DFT results

When Sr3Zr3Se2S4 in P-62m is calculated with HSEsol, the theoretical band gap is 0.00 eV. When Pd8Au in I4/mmm is calculated with r2SCAN, the net moment is 0.27 μB per atom. When PbSO3 in P21/m is calculated with PBE, the density is 6.16 g/cm³, the energy above competing phases is 84 meV/atom and the cohesive energy is 4.34 eV/atom. As measured, it has a density of 6.44 g/cm³ (scotlandite, monoclinic, calculated from X-ray cell). When antifluorite SnMg2 is calculated with r2SCAN+rVV10, the bulk modulus is 47 GPa. Experiment gives it a bulk modulus of 41.3 GPa (single crystal, from measured single-crystal elastic constants).